DFT results

Formula  Space group  Method  Result  experiment
Al$_{5}$FeHf  P4/mmm, No. 123  r²SCAN  formation energy -0.34 eV/atom  -
monoclinic lithium metazirconate  C2/c, No. 15  HSE06  calculated least direct gap 5.52 eV  smallest direct gap = 5.5 eV (powder, UV-vis diffuse reflectance)